DFT results

## beta-lithium aluminide in Fd-3m, uniaxially strained by +2% along [110]
DFT (PBEsol) results
mean density of states in a window of roughly ±0.2 eV centred on EF: 0.173 states/eV per atom
avg. Fermi velocity vF: 5.749 10⁵ m/s
ħω_p (directional average): 3.128 eV
directionally averaged resistivity–mean free path product: 32.59 10⁻¹⁶ Ω m²
strain-induced change in total energy: 1.288 meV atom⁻¹
uniaxial stress (tension positive): 1.415 GPa

## intermetallic RuIrAgCu in P3m1
DFT (r2SCAN) results
mean density of states in a window of roughly ±0.2 eV centred on EF: 0.730 states/eV per atom
avg. Fermi velocity vF: 4.915 10⁵ m/s
VRH shear modulus G: 82.40 GPa
polycrystalline Young's modulus (Hill): 218.1 GPa
elastic tensor component C11: 404.3 GPa
elastic tensor component C12: 155.8 GPa

## intermetallic TiRhAl2 in P4/mmm
DFT (PBE) results
mean density of states in a window of roughly ±0.2 eV centred on EF: 0.721 states/eV per atom
avg. Fermi velocity vF: 3.792 10⁵ m/s

## fluorite-type PtGa2 in Fm-3m
DFT (LDA) results
mean density of states in a window of roughly ±0.2 eV centred on EF: 0.376 states/eV per atom
avg. Fermi velocity vF: 10.62 10⁵ m/s

## intermetallic LiCd in Fd-3m, same cell size and shape as LiAl
PBE+D3(BJ) results
mean density of states in a window of roughly ±0.2 eV centred on EF: 0.281 states/eV per atom
avg. Fermi velocity vF: 11.40 10⁵ m/s

## AsB3N4 in P-43m, same cell size and shape as InB3N4
DFT (PBEsol) results
mean density of states in a window of roughly ±0.2 eV centred on EF: 0.299 states/eV per atom

## VZrTi2N2 (vanadium zirconium titanium nitride) in Amm2
DFT (PBEsol) results
mean density of states in a window of roughly ±0.2 eV centred on EF: 0.540 states/eV per atom
ħω_p (directional average): 3.322 eV
directionally averaged resistivity–mean free path product: 15.10 10⁻¹⁶ Ω m²

## nickeline (nickel monoarsenide)
SCAN results
mean density of states in a window of roughly ±0.2 eV centred on EF: 0.462 states/eV per atom
avg. Fermi velocity vF: 6.595 10⁵ m/s

## LiAg in P-6m2
DFT (r2SCAN) results
mean density of states in a window of roughly ±0.2 eV centred on EF: 0.307 states/eV per atom
avg. Fermi velocity vF: 10.56 10⁵ m/s
ħω_p (directional average): 7.747 eV
basal-plane Drude plasma energy ħω_p: 8.069 eV
ωp ∥ c: 7.060 eV
directionally averaged resistivity–mean free path product: 9.326 10⁻¹⁶ Ω m²

## WGeC2 in R3m, same cell size and shape as WSiC2
LAK results
mean density of states in a window of roughly ±0.2 eV centred on EF: 0.314 states/eV per atom
avg. Fermi velocity vF: 4.390 10⁵ m/s

## LaAl2Ge2 (lanthanum aluminum germanide) in P-3m1, uniaxially strained by +2% along [0001]
DFT (r2SCAN) results
mean density of states in a window of roughly ±0.2 eV centred on EF: 0.358 states/eV per atom
ħω_p (directional average): 4.323 eV
basal-plane Drude plasma energy ħω_p: 5.083 eV
ωp ∥ c: 2.097 eV
directionally averaged resistivity–mean free path product: 18.28 10⁻¹⁶ Ω m²
product of resistivity and electron mean free path in the ab plane: 13.47 10⁻¹⁶ Ω m²

## rock salt columbium carbide in Fm-3m
AM05 results
mean density of states in a window of roughly ±0.2 eV centred on EF: 0.356 states/eV per atom
avg. Fermi velocity vF: 8.294 10⁵ m/s
ħω_p (directional average): 7.626 eV
directionally averaged resistivity–mean free path product: 7.029 10⁻¹⁶ Ω m²

## elemental sodium (Na) in Im-3m
DFT (r2SCAN) results
mean density of states in a window of roughly ±0.2 eV centred on EF: 0.444 states/eV per atom
avg. Fermi velocity vF: 11.15 10⁵ m/s

## intermetallic TaWMoRu in F-43m
DFT (PBE) results
mean density of states in a window of roughly ±0.2 eV centred on EF: 0.758 states/eV per atom
avg. Fermi velocity vF: 4.009 10⁵ m/s

## VNbC (vanadium niobium carbide) in I-4m2
DFT (r2SCAN) results
mean density of states in a window of roughly ±0.2 eV centred on EF: 0.822 states/eV per atom
ħω_p (directional average): 3.343 eV
basal-plane Drude plasma energy ħω_p: 3.604 eV
ωp ∥ c: 2.749 eV
directionally averaged resistivity–mean free path product: 11.55 10⁻¹⁶ Ω m²
product of resistivity and electron mean free path in the ab plane: 10.01 10⁻¹⁶ Ω m²

## HfNbSi2 (hafnium niobium silicide) in P4/mmm
DFT (PBEsol) results
mean density of states in a window of roughly ±0.2 eV centred on EF: 0.617 states/eV per atom
avg. Fermi velocity vF: 3.994 10⁵ m/s
VRH shear modulus G: 52.69 GPa
polycrystalline Young's modulus (Hill): 140.6 GPa
elastic tensor component C11: 209.6 GPa
elastic tensor component C12: 171.6 GPa

## β-nickel monoaluminide, at p = 2.5 GPa
DFT (r2SCAN) results
mean density of states in a window of roughly ±0.2 eV centred on EF: 0.395 states/eV per atom
avg. Fermi velocity vF: 7.608 10⁵ m/s

## palladium(II) hexafluoropalladate(IV) (PdF3) in R-3c
DFT (r2SCAN) results
mean density of states in a window of roughly ±0.2 eV centred on EF: 0.597 states/eV per atom

## intermetallic YAgSn in P63mc
DFT (LDA) results
mean density of states in a window of roughly ±0.2 eV centred on EF: 0.162 states/eV per atom

## AlB2-type scandium diboride in P6/mmm, applied [11-20]–[0001] shear of +4.5%
PW91 results
mean density of states in a window of roughly ±0.2 eV centred on EF: 0.313 states/eV per atom
avg. Fermi velocity vF: 5.897 10⁵ m/s
ħω_p (directional average): 5.503 eV
directionally averaged resistivity–mean free path product: 10.05 10⁻¹⁶ Ω m²
strain-induced change in total energy: 11.46 meV atom⁻¹
shearing stress (τ): 8.156 GPa

## B2 ruthenium monoaluminide
MS2 results
mean density of states in a window of roughly ±0.2 eV centred on EF: 0.771 states/eV per atom
avg. Fermi velocity vF: 5.641 10⁵ m/s

## TiTaRu2 in P-6m2
DFT (r2SCAN) results
mean density of states in a window of roughly ±0.2 eV centred on EF: 0.909 states/eV per atom
avg. Fermi velocity vF: 3.695 10⁵ m/s
ħω_p (directional average): 5.212 eV
basal-plane Drude plasma energy ħω_p: 5.877 eV
ωp ∥ c: 3.522 eV
directionally averaged resistivity–mean free path product: 8.521 10⁻¹⁶ Ω m²

## WVN2 in P-6m2
DFT (PBEsol) results
mean density of states in a window of roughly ±0.2 eV centred on EF: 0.468 states/eV per atom
avg. Fermi velocity vF: 4.521 10⁵ m/s
VRH shear modulus G: 242.1 GPa
polycrystalline Young's modulus (Hill): 598.1 GPa
elastic tensor component C11: 702.0 GPa
elastic tensor component C12: 188.7 GPa

## fluorite-type lanthanum dihydride, under biaxial strain of +1% in the (001) plane
DFT (LDA) results
mean density of states in a window of roughly ±0.2 eV centred on EF: 0.325 states/eV per atom
avg. Fermi velocity vF: 4.986 10⁵ m/s

## YC6 (yttrium carbide) in Pm-3m
DFT (PBEsol) results
mean density of states in a window of roughly ±0.2 eV centred on EF: 0.215 states/eV per atom

## WC-type niobium(III) nitride, uniaxially strained by -1% along [11-20]
DFT (PBEsol) results
mean density of states in a window of roughly ±0.2 eV centred on EF: 0.115 states/eV per atom
ħω_p (directional average): 1.696 eV
directionally averaged resistivity–mean free path product: 56.75 10⁻¹⁶ Ω m²
strain-induced change in total energy: 1.774 meV atom⁻¹
uniaxial stress (tension positive): -5.329 GPa
experiment: NbN (Fm-3m): plasma energy 7.17 eV (film, 295 K, Drude-Lorentz fit to published optical spectra)

## intermetallic NaAlGa in P4/nmm, same cell size and shape as NaAlSi
DFT (PBEsol) results
mean density of states in a window of roughly ±0.2 eV centred on EF: 0.381 states/eV per atom
ħω_p (directional average): 5.149 eV
basal-plane Drude plasma energy ħω_p: 5.733 eV
ωp ∥ c: 3.713 eV
directionally averaged resistivity–mean free path product: 13.32 10⁻¹⁶ Ω m²
product of resistivity and electron mean free path in the ab plane: 11.31 10⁻¹⁶ Ω m²

## tetragonal Ni2BaAs2
DFT (r2SCAN) results
mean density of states in a window of roughly ±0.2 eV centred on EF: 0.713 states/eV per atom
ħω_p (directional average): 4.597 eV
basal-plane Drude plasma energy ħω_p: 5.205 eV
ωp ∥ c: 3.035 eV
directionally averaged resistivity–mean free path product: 11.50 10⁻¹⁶ Ω m²
product of resistivity and electron mean free path in the ab plane: 8.930 10⁻¹⁶ Ω m²
experiment: plasma energy 4.67 eV (single crystal, in the basal plane, 300 K, reflectance)

## AlB2-type TiB2 in P6/mmm
DFT (PBE) results
mean density of states in a window of roughly ±0.2 eV centred on EF: 0.136 states/eV per atom
ħω_p (directional average): 3.601 eV
basal-plane Drude plasma energy ħω_p: 3.696 eV
ωp ∥ c: 3.402 eV
directionally averaged resistivity–mean free path product: 22.77 10⁻¹⁶ Ω m²
product of resistivity and electron mean free path in the ab plane: 20.86 10⁻¹⁶ Ω m²

## ZrSiO in P4/nmm
DFT (PBEsol) results
mean density of states in a window of roughly ±0.2 eV centred on EF: 0.187 states/eV per atom
VRH shear modulus G: 120.9 GPa
polycrystalline Young's modulus (Hill): 298.3 GPa
elastic tensor component C11: 337.4 GPa
elastic tensor component C12: 114.7 GPa
elastic tensor component C13: 86.42 GPa

## B11 AgZr in P4/nmm, at p = 12 GPa
DFT (LDA) results
mean density of states in a window of roughly ±0.2 eV centred on EF: 0.522 states/eV per atom
avg. Fermi velocity vF: 5.342 10⁵ m/s

## Ti2CSn MAX phase, uniaxially strained by +1% along [0001]
DFT (PBEsol) results
mean density of states in a window of roughly ±0.2 eV centred on EF: 0.465 states/eV per atom
strain-induced change in total energy: 1.117 meV atom⁻¹
uniaxial stress (tension positive): 2.376 GPa